Computed values

[DFT (r2SCAN)] fluorite-type scandium dihydride (Fm-3m), spin-paired calculation: crystal density = 2.88 g cm⁻³, density of states at the Fermi energy = 0.224 per eV per atom; vs lab value: ScH2 (CaF2 type, Fm-3m): density 2.851 g/cm³ (298 K)
[DFT (r2SCAN)] Sc3Zr4CuSi5AsS5 (Cmcm): shear modulus G = 73 GPa, E = 178 GPa
[HSEsol] Mg7Be16Sb2Te23 (P1): calculated electronic band gap = 1.16 eV
[DFT (r2SCAN)] ordered K0.875Na0.125(331) slab (Fm-3m): specific surface energy = 0.14 J/m²
[DFT (r2SCAN)] Y3NiAl3TiO12 (Ia-3): calculated electronic band gap = 2.16 eV
[r²SCAN+rVV10] K2Ba5Pt4Zn4C12 (P-3m1): net magnetization = 0.00 μB/atom
[r²SCAN+rVV10] ZnBe3Se4 (Pmm2): V/N = 18.3 A^3/atom
[hybrid DFT (HSE06)] titanium dioxide(B): calculated direct band gap = 4.58 eV; vs lab value: TiO2 (anatase, I41/amd): smallest direct gap 3.98 eV (experiment quoted from earlier work)
[DFT (r2SCAN)] Ba2YCu3O7 (Pmmm), (001) surface: specific surface energy = 0.77 J/m²
[DFT (r2SCAN)] Fe5Co4 (I4/mmm): V/N = 11.5 A^3/atom
[a learned potential, on a structure that the potential relaxed and DFT didn't] LuIrIn (P-62m): volume after relaxation with a machine-learning interatomic potential instead of DFT = 20.11 A^3/atom, ΔE_f with both energy and relaxation from an ML potential instead of DFT = -0.748 eV/atom, ML-potential decomposition energy (negative if stable, structure relaxed by the potential and not by DFT) = 5 meV atom⁻¹
[hybrid DFT (HSE06)] Ba3Al2P4 (Pnma): calculated electronic band gap = 2.01 eV
[DFT (r2SCAN)] BaAsO3 (P2_1/c): crystal density = 4.50 g cm⁻³, decomposition energy (negative if stable) = 183 meV atom⁻¹, cohesive energy per atom = 4.83 eV/atom
[DFT (r2SCAN)] ZnBe3Te4 (P3m1): net magnetization = 0.00 μB/atom
[DFT (r2SCAN)] Li4Zn3S5 (I-4m2), P on S's site: acceptor emission bandwidth at RT = 0.34 eV
[DFT (r2SCAN)] CuBe3AlO5 (R-3m): crystal density = 4.10 g cm⁻³, decomposition energy (negative if stable) = 5 meV atom⁻¹, cohesive energy per atom = 6.01 eV/atom
[DFT (r2SCAN)] CsK6Lu7Hf5O24 (P1): V/N = 17.1 A^3/atom
[G₀W₀@r²SCAN (with r²SCAN's spin-orbit coupling added)] Ag2Mg3Te4 (P-43m): smallest direct bandgap in single-shot GW (G₀W₀) with spin–orbit effects = 1.92 eV, smallest vertical gap minus band gap by single-shot GW including spin-orbit effects = 0.00 eV
[DFT (r2SCAN)] tin(II) oxysulfate (Sn2O(SO4)) (P-42_1c): clamped-ion permittivity ε_∞ computed with the r2SCAN functional = 3.51
[DFT (r2SCAN)] Ti10O19 (C2/m): crystal density = 3.99 g cm⁻³, decomposition energy (negative if stable) = 10 meV atom⁻¹, cohesive energy per atom = 6.77 eV/atom, density of states at the Fermi energy = 0.14 per eV per atom; vs lab value: Ti10O19 (phase not stated): cohesive energy 6.5508 eV per atom (0 K)
[r²SCAN+rVV10] ordered SnSe0.75S1.25 (P3m1): V/N = 24.3 A^3/atom
[r²SCAN+U] AlTiO3 (Cc): bulk modulus K = 214 GPa
[r²SCAN+rVV10] RhZn2Ga (Cmme): V/N = 13.6 A^3/atom
[DFT (r2SCAN)] Cu3Fe3Ga2Se8 (P-4): calculated electronic band gap = 0.00 eV
[DFT (r2SCAN)] Sc3Ni2Ga9 (Immm): crystal density = 6.54 g cm⁻³, decomposition energy (negative if stable) = 28 meV atom⁻¹, cohesive energy per atom = 3.89 eV/atom, density of states at the Fermi energy = 0.34 per eV per atom
[hybrid DFT (HSE06)] SnGe2O6 (P4_2/mnm): calculated electronic band gap = 3.16 eV
[DFT (r2SCAN)] Sc2InN (P63/mmc): shear modulus G = 75 GPa, E = 184 GPa
[DFT (r2SCAN)] Sr11Ge4N6 (P4/nbm): V/N = 23.6 A^3/atom; vs lab value: volume 23.56 Å³/atom (173 K, diffraction)
[DFT (r2SCAN)] MnAl7Nb8O31F (Pm), (20-1) surface (remark: may be polar): specific surface energy = 1.19 J/m²
[r²SCAN+rVV10] MgTe (Fm-3m): formation energy per atom = -0.99 eV/atom; vs lab value: MgTe (wurtzite, P63mc): formation enthalpy -209.3 kJ/mol (298 K)
[DFT (r2SCAN)] Mn3Pd6Bi (C2/m): crystal density = 10.58 g cm⁻³, decomposition energy (negative if stable) = 43 meV atom⁻¹, cohesive energy per atom = 4.06 eV/atom, density of states at the Fermi energy = 0.25 per eV per atom
[r²SCAN+rVV10] NiAuGa(102) slab (P4mm), spin-paired calculation: specific surface energy = 1.43 J/m²